First-principles data

crystal	symmetry	case	functional	calculated minimum vertical band gap [eV]	observed
B1 aluminium nitride	-	(001)-oriented surface, 6.1-Å-thick slab	HSE06@PBE	4.350	AlN (F-43m): smallest direct gap 5.93 eV (film, spectroscopic ellipsometry)
GaAl2Sb2As	#44	-	DFT-PBE	0.423	-
Ge4SSeTe2	Pm	sheet, 1 layer	HSE06@PBE	1.161	-
Hf2SnS3Se3	Cm	sheet, 1 layer	PBE0@PBE	2.387	-